Calculated properties

AgF$_{6}$V in R$\bar{3}$ by RS-DDH → computed maximum bandgap in the neighbourhood of the Fermi energy 2.638 eV, computed E$_{gap}$ (HOMO-LUMO) 2.638 eV
P$_{3}$Rb$_{2}$ in Fmmm, neutral vacancy on the P sublattice (VP) (site 2 of 2), 30-atom supercell by DD-r2SCANH (remark: doubtful) → computed maximum bandgap in the neighbourhood of the Fermi energy 1.331 eV
NaIrS2 in R-3m, neutral Na vacancy, 28-atom cell by WC → computed maximum bandgap in the neighbourhood of the Fermi energy 0.989 eV, computed E$_{gap}$ (HOMO-LUMO) 0.000 eV
S$_{5}$SeZn$_{6}$ in Cm, Cl on the S site (ClS) (site 3 of 5), 1/15 substitution by HSE06 hybrid DFT → computed maximum bandgap in the neighbourhood of the Fermi energy 2.219 eV, computed E$_{gap}$ (HOMO-LUMO) 0.000 eV
Hf$_{3}$Se$_{8}$Ti in P$\bar{3}$m1, Br on the Se site (BrSe) (site 3 of 4), 1/24 substitution by HSE06+D3(BJ) → computed maximum bandgap in the neighbourhood of the Fermi energy 0.744 eV, computed E$_{gap}$ (HOMO-LUMO) 0.000 eV
BaPtS$_{6}$ in P$\bar{1}$ by HSE06 hybrid DFT → computed maximum bandgap in the neighbourhood of the Fermi energy 2.364 eV, computed E$_{gap}$ (HOMO-LUMO) 2.364 eV
ClCrS in Pmmn by HSE06 hybrid DFT → computed maximum bandgap in the neighbourhood of the Fermi energy 1.924 eV, computed E$_{gap}$ (HOMO-LUMO) 1.924 eV, maximum atom-resolved spin moment 2.946 Bohr magnetons
TiO2-II in Pbcn, Hf substituting for Ti, 1 in 16 by HSE06 hybrid DFT → computed maximum bandgap in the neighbourhood of the Fermi energy 4.249 eV, computed E$_{gap}$ (HOMO-LUMO) 4.249 eV [experiment: TiO2 (Pbcn): optical gap = 3.18 eV (nanostructure, roughly, taken as an indirect gap, at an unstated temperature, by EELS and diffuse reflectance, on a nanocrystalline powder)]
O$_{5}$Ta$_{2}$ in Cmmm, Pd on the Ta site (PdTa), 25% Pd substitution by DD-r2SCANH (remark: doubtful) → computed maximum bandgap in the neighbourhood of the Fermi energy 1.059 eV, computed E$_{gap}$ (HOMO-LUMO) 1.059 eV [experiment: undoped O5Ta2 (phase not stated): band gap = 4.2 eV (300 K)]
AgAuS$_{4}$ in P2/c, neutral vacancy on the Ag sublattice (VAg), 24-atom supercell by HSE06 hybrid DFT → computed maximum bandgap in the neighbourhood of the Fermi energy 0.972 eV, computed E$_{gap}$ (HOMO-LUMO) 0.000 eV
CdHg$_{3}$S$_{2}$Te$_{2}$ in Amm2 by HSE06 hybrid DFT → computed maximum bandgap in the neighbourhood of the Fermi energy 0.256 eV, computed E$_{gap}$ (HOMO-LUMO) 0.256 eV
MgSSe$_{3}$Zn$_{3}$ in Cm, Au on the Mg site (AuMg), 1/4 substitution by HSE06 hybrid DFT → computed maximum bandgap in the neighbourhood of the Fermi energy 1.757 eV, computed E$_{gap}$ (HOMO-LUMO) 0.000 eV, net spin magnetic moment per cell 1 Bohr magnetons, maximum atom-resolved spin moment 0.230 Bohr magnetons
La$_{3}$O$_{3}$S in R$\bar{3}$, As on the S site (AsS), 1/4 substitution by DD-RSH-CAM → computed maximum bandgap in the neighbourhood of the Fermi energy 0.770 eV, computed E$_{gap}$ (HOMO-LUMO) 0.519 eV, net spin magnetic moment per cell 1 Bohr magnetons, maximum atom-resolved spin moment 0.029 Bohr magnetons
SrPb2Ti3O9 in Pm, neutral O vacancy (site 6 of 9), 30-atom cell by evGW0@r2SCAN (remark: doubtful) → computed maximum bandgap in the neighbourhood of the Fermi energy 2.300 eV
SnSSe in F-43m by HSE06 hybrid DFT → computed maximum bandgap in the neighbourhood of the Fermi energy 1.411 eV, computed E$_{gap}$ (HOMO-LUMO) 1.411 eV [experiment: SnSSe (alloy, P-3m1): band gap = 1.59 eV (nanostructure, diffuse reflectance)]
C$_{3}$Mg$_{2}$ in C2/m, N on the C site (NC) (5-fold site), 1/36 substitution by GGA-PBEsol (remark: doubtful: the cell isn't fully relaxed) → computed maximum bandgap in the neighbourhood of the Fermi energy 1.330 eV, computed E$_{gap}$ (HOMO-LUMO) 0.000 eV
Cd$_{4}$STe$_{3}$ in Pmn2$_{1}$, Zn on the Cd site (ZnCd) (site 3 of 3), 1/16 substitution by HSE06 hybrid DFT → computed maximum bandgap in the neighbourhood of the Fermi energy 1.597 eV, computed E$_{gap}$ (HOMO-LUMO) 1.597 eV
Cl$_{2}$NbSe$_{2}$ in P$\bar{1}$, Ti on the Nb site (TiNb), 1/6 substitution by TPSSh → computed maximum bandgap in the neighbourhood of the Fermi energy 1.190 eV, computed E$_{gap}$ (HOMO-LUMO) 1.190 eV, net spin magnetic moment per cell 1 Bohr magnetons, maximum atom-resolved spin moment 0.451 Bohr magnetons
keatite (O$_{2}$Si) by DD-PBE0 → computed maximum bandgap in the neighbourhood of the Fermi energy 10.41 eV, computed E$_{gap}$ (HOMO-LUMO) 10.41 eV [experiment: O2Si (quartz, P3121): band gap = 9.0 eV (approximate)]
IORb$_{3}$ in P6$_{3}$/mmc, S on the I site (SI), 1/6 substitution by HSE06 hybrid DFT (remark: doubtful: the k-mesh, or the interpolation on it, may be too coarse) → computed maximum bandgap in the neighbourhood of the Fermi energy 1.521 eV
CdS$_{4}$Zn$_{3}$ in P$\bar{4}$m2 by DD-RSH-CAM → computed maximum bandgap in the neighbourhood of the Fermi energy 3.474 eV, computed E$_{gap}$ (HOMO-LUMO) 3.474 eV [experiment: Cd0.25Zn0.75S (alloy, P63mc): band gap = 3.2 eV (film, optical absorption)]
OSe$_{3}$Te in P1, Bi on the Se site (BiSe) (site 4 of 6), 1/18 substitution by r2SCAN+rVV10 → computed maximum bandgap in the neighbourhood of the Fermi energy 0.639 eV, computed E$_{gap}$ (HOMO-LUMO) 0.000 eV
F$_{3}$K$_{3}$O$_{3}$W in R3 by TM → computed maximum bandgap in the neighbourhood of the Fermi energy 4.666 eV, computed E$_{gap}$ (HOMO-LUMO) 4.666 eV [experiment: F3K3O3W (phase not stated): band gap = 4.3 eV (single crystal, inter-band transition energy)]
AgO$_{5}$Se$_{2}$ in P$\bar{1}$, Cd on the Ag site (CdAg), 1/4 substitution by HISS (remark: doubtful) → computed maximum bandgap in the neighbourhood of the Fermi energy 1.853 eV
GeS, two-dimensional structure by HSE06 hybrid DFT → computed maximum bandgap in the neighbourhood of the Fermi energy 3.272 eV, computed E$_{gap}$ (HOMO-LUMO) 3.272 eV
Ge$_{2}$SeTe in R3m by rev-vdW-DF2 → computed maximum bandgap in the neighbourhood of the Fermi energy 0.565 eV, computed E$_{gap}$ (HOMO-LUMO) 0.565 eV
wurtzite InP, Sb on the P site (SbP), 12.5% Sb substitution by HSE06 hybrid DFT → computed maximum bandgap in the neighbourhood of the Fermi energy 0.991 eV, computed E$_{gap}$ (HOMO-LUMO) 0.991 eV [experiment: InP (P63mc): band gap = 1.42 eV (nanostructure, 300 K, photoluminescence)]
Al$_{3}$As$_{3}$Ga$_{4}$P$_{4}$ in R3m by rSCAN → computed maximum bandgap in the neighbourhood of the Fermi energy 1.609 eV, computed E$_{gap}$ (HOMO-LUMO) 1.609 eV
orthorhombic MgN$_{2}$Sn, Nb on the Sn site (NbSn), 1/8 substitution by HSE06 hybrid DFT → computed maximum bandgap in the neighbourhood of the Fermi energy 2.442 eV, computed E$_{gap}$ (HOMO-LUMO) 0.000 eV [experiment: undoped MgN2Sn (alloy, Fm-3m): band gap = 2.3 eV]
Na2PbI4 in Cmmm, Ga substituting for Pb, 1 in 4 by HSE12s → computed maximum bandgap in the neighbourhood of the Fermi energy 1.639 eV, computed E$_{gap}$ (HOMO-LUMO) 0.610 eV, net spin magnetic moment per cell 1 Bohr magnetons, maximum atom-resolved spin moment 0.366 Bohr magnetons
InAlPSb in Pmc21 by HSE06 hybrid DFT → computed maximum bandgap in the neighbourhood of the Fermi energy 1.095 eV, computed E$_{gap}$ (HOMO-LUMO) 1.095 eV
GeO$_{4}$Sn in Cmmm by HSE06 hybrid DFT → computed maximum bandgap in the neighbourhood of the Fermi energy 2.971 eV, computed E$_{gap}$ (HOMO-LUMO) 2.971 eV